First-principles data

When a freestanding sheet of NbWS4 (+2.4% biaxial strain in its plane) is calculated with r²SCAN+SOC, the DOS within ~0.2 eV of EF is 0.358 states/eV per atom, the energy difference ΔE with respect to the unstrained lattice is 18.30 meV atom⁻¹ and the avg. in-plane σ2D (tension > 0) is 3.735 N/m. We ran DFT-LDA on Y6AlC2Pb in #123 (-2% biaxial strain in the (001) plane) and found that its DOS(EF) is 0.306 states/eV per atom, its energy difference ΔE with respect to the unstrained lattice is 13.23 meV atom⁻¹ and its mean in-plane normal stress in the tension-positive convention is -4.931 GPa. When CaNi4Al8 in #139 is calculated with DFT (PBE), the net spin moment is 0.0 μ_B/atom. When CoNi7SiGe7 in Cm (+2.25% biaxial strain in the (100) plane) is calculated with r²SCAN+rVV10 (remark: doubtful: the average over energy may be far from the value at the Fermi level itself, and can even change the other way), the DOS within ~0.4 eV of EF is 0.329 states/eV per atom. We ran HSE06@PBE on CdInGaO4 in #74 and found that its theoretical smallest valence-to-conduction band gap at the same k-point is 2.417 eV. We ran DFT (PBE) on Li6SiWS8 in #111 and found that its mass density is 1.936 g/cm3, its mean nearest-neighbour distance is 2.279 Å, its lattice constant a is 6.055 Å, its c-axis length is 11.93 Å and its average of the 4 shortest interatomic distances from the Si site is 2.150 Å. In experiments on SrTiO3 (Pm-3m), the volume is 11.85 Å³/atom (diffraction). We ran DFT (PBEsol) on SrTiO3 in #38 and found that its average volume per atom is 12 Å³ per atom. When a sheet of W2Se3S (+0.5% biaxial strain in its plane) is calculated with PW91, the hole effective mass (harmonic mean over directions) is 0.431 m_0. We ran PET-OMAD-S (machine-learned potential) on AsGa2AlSb4 in #115 (remark: without LO-TO splitting) and found that its maximum zone-center phonon frequency (no LO-TO splitting) is 322 cm-1. We ran DFT (PBEsol) on InAlP2 in P-4m2 (-0.5% uniaxial strain along [001]) and found that its average volume per atom is 23 Å³ per atom. Experiment gives unstrained CuNbO3 (C2/m) a volume of 13.54 Å³/atom (diffraction). We ran DFT (PBE) on CuNbO3 in #167 (-3% uniaxial strain along [11-20]) and found that its average volume per atom is 11 Å³ per atom. Experimentally, unstrained Mn3Ga (I4/mmm) has an ordered moment of 2 μB (powder, for Mn, neutron diffraction). We ran r2SCAN meta-GGA on Mn3Ga in Pm-3n (+1% uniaxial strain along [111], other dimensions held) and found that its DOS within ~0.2 eV of EF is 0.408 states/eV per atom, its degree of spin polarisation around EF is -10.62 % and its maximum spin magnetic moment on a single atom is 3.781 Bohr magnetons. When HfZr2VSe8 in #156 is calculated with rev-vdW-DF2, the theoretical energy band gap is 0.0 eV. Experiment gives ScN (Fm-3m) a volume of 11.39 Å³/atom (diffraction). We ran SevenNet-l3i5 (machine-learned potential) on zincblende ScN in #216 and found that its average volume per atom is 15 Å³ per atom. When Ba5V2Cr3O14 in #156 is calculated with r2SCAN meta-GGA, the net spin moment is 0.3 μ_B/atom. We ran DFT (PBEsol) on TiTaCo8Cu2 in #160 and found that its lattice constant a is 4.599 Å, its c-axis length is 22.55 Å, its mass density is 9.981 g/cm3, its mean nearest-neighbour distance is 2.422 Å, its shortest Cu–X distance (X in the first shell) is 2.681 Å and its maximum distance from Cu to its first-shell neighbors is 2.824 Å. When PbTi2SnO6 in P4/mmm (at 3 GPa) is calculated with SevenNet-l3i5 (machine-learned potential) (remark: without LO-TO splitting), the maximum zone-center phonon frequency (no LO-TO splitting) is 701 cm-1. We ran PW91 on YAlN2 in #123 and found that its bulk elastic modulus is 176 GPa. When Si5GeN8 in #6 (+3% biaxial strain in the (001) plane) is calculated with GFN1-xTB (tight binding), the hole effective mass (harmonic mean over directions) is 1.802 m_0, the energy difference ΔE with respect to the unstrained lattice is 19.98 meV atom⁻¹ and the mean in-plane normal stress in the tension-positive convention is 9.012 GPa. We ran DFT-LDA on CrRh3 in #221 and found that its average volume per atom is 13 Å³ per atom. When ScGa2AlO6 in #146 is calculated with DFT (PBE), the average volume per atom is 10 Å³ per atom. When GaAlN2 in #156 (+2.25% shear strain between [11-20] and [1-100]) is calculated with DFT-LDA, the theoretical energy band gap is 3.0 eV. When TiV4Mo in #216 (+1.6% uniaxial strain along [001]) is calculated with DFT (PBEsol), the average volume per atom is 14 Å³ per atom. When rocksalt SrSe in #225 (+2% biaxial strain in the (001) plane) is calculated with DFT (PBEsol), the hole effective mass (harmonic mean over directions) is 0.411 m_0, the energy difference ΔE with respect to the unstrained lattice is 7.821 meV atom⁻¹ and the mean in-plane normal stress in the tension-positive convention is 2.056 GPa.